First-principles data

* MgZn3O4 [P3m1], at 12 GPa: DFT (PBEsol) volume 11.0 Å³ per atom
* Ge₅SSeTe₃ [Cm], +2% [010] uniaxial strain: DFT-LDA energy relative to the unstrained cell 2.463 meV/atom, uniaxial stress, positive in tension 1.670 GPa
* HfSi [Cmmm]: DFT (PBEsol) volume 16.9 Å³ per atom [observed: HfSi (Pnma): volume 16.97 Å³/atom (diffraction)]
* V6PN2 [P-31m], +4.5% shear strain between [11-20] and [1-100]: DFT (PBEsol) mean distance to the nearest neighbour 2.001 Å, shortest distance from N to its first shell of neighbours 1.973 Å, longest distance from N to its first shell of neighbours 1.982 Å
* hafnium tin oxide (HfSnO₄) [Cmmm], -1.5% [010] uniaxial strain: SCAN (remark: without LO-TO splitting) highest zone-center phonon frequency 811 cm⁻¹
* CsPbF3 [Amm2]: vdW-DF-cx volume 22.5 Å³ per atom [observed: CsPbF3 (Pm-3m): volume 21.77 Å³/atom (diffraction)]
* GaAl2PAs2 [P3m1], at 4.5 GPa: DFT (PBEsol) lattice constant a 3.892 Å, lattice constant c 9.540 Å, density 4.041 g/cm³, mean distance to the nearest neighbour 2.366 Å, shortest distance from P to its first shell of neighbours 2.324 Å, longest distance from P to its first shell of neighbours 2.359 Å
* SiGe [Cm], shear strain of +3% between the [010] and [001] directions: DFT (PBE) mean distance to the nearest neighbour 2.402 Å, shortest distance from Si to its first shell of neighbours 2.364 Å, longest distance from Si to its first shell of neighbours 2.443 Å
* GeBi₂Sb₂Te₇ [P3m1]: DFT-LDA (remark: doubtful: the gap is so narrow that the bands may be inverted) hole mass (harmonic mean over directions) 0.049 m_e
* magnesium cadmium mercury selenide (Mg₂Cd₂HgSe₅) [R3m], in the Mg₂Cd₂HgS₅ lattice: DFT (PBEsol) hole mass (harmonic mean over directions) 0.210 m_e
* titanium silicide (TiSi) [Cmmm]: r2SCAN meta-GGA density of states within about 0.2 eV of the Fermi level 0.523 states/eV per atom
* Sn₃SeTe₂ [P3̄m1]: DFT (PBEsol) volume 29.2 Å³ per atom
* h-BN, -3% strain along [112̄0], no Poisson relaxation: GFN1-xTB (tight binding) calculated smallest direct gap 3.472 eV [observed: BN (hexagonal (layered), P63/mmc): smallest direct gap 6.42 eV (film, 300 K, photocurrent excitation spectroscopy)]
* lanthanum bismuth gallium oxide (LaBiGa₂O₆) [P4/mmm]: SevenNet-l3i5 (machine-learned potential) shear modulus (Hill average) 84.68 GPa, Young's modulus (Hill average) 220.1 GPa, elastic constant C11 274.7 GPa, elastic constant C12 138.8 GPa, elastic constant C13 133.2 GPa, elastic constant C33 286.6 GPa
* Ti₈Al₄CN₃ [P3̄m1]: DFT (PBEsol) density of states within about 0.4 eV of the Fermi level 0.440 states/eV per atom
* manganese tin carbide (Mn₃SnC) [Pm3̄m], +2% (001) biaxial strain: DFT (PBE) density 8.069 g/cm³, mean distance to the nearest neighbour 2.119 Å, shortest distance from Mn to its first shell of neighbours 1.927 Å, longest distance from Mn to its first shell of neighbours 1.986 Å, strain normal to the (001) plane -1.078 %
* ZrSi₅N₈ [I4̄]: rev-vdW-DF2 calculated smallest direct gap 3.474 eV
* lithium bismuth telluride (LiBiTe₂) [R3m]: LAK (remark: doubtful: it includes the strain energy of another functional's geometry) formation energy -0.40 eV per atom
* HfSiO₄ [F4̄3m]: DFT (PBE) lowest optical phonon at the zone centre (negative if imaginary) 52.21 cm⁻¹, mean electronic relative permittivity 2.233, long-wavelength refractive index (mean over directions) 1.494, birefringence (extraordinary less ordinary index) 0.000 [observed: HfSiO4 (phase not stated): electronic permittivity 3.8]
* β-InGaO₃: HSE06@PBE calculated smallest direct gap 2.740 eV [observed: band gap 3.3 eV (β-Ga2O3 type, approximate)]
* BaNbAg2Sb4 [P4mm]: PET-OMAD-S (machine-learned potential) (remark: without LO-TO splitting) highest zone-center phonon frequency 174 cm⁻¹
* SrCaTiO4 [I4mm], -3% biaxial strain in the (001) plane: SevenNet-0 (machine-learned potential) energy relative to the unstrained cell 19.48 meV/atom, mean in-plane stress, positive in tension -8.264 GPa
* gallium aluminum oxide (GaAlO₃) [R3c], -1.6% (0001) biaxial strain: GLLB-SC hole mass (harmonic mean over directions) 1.700 m_e
* ZrIrSi [Pnma]: optB88-vdW formation energy -1.09 eV per atom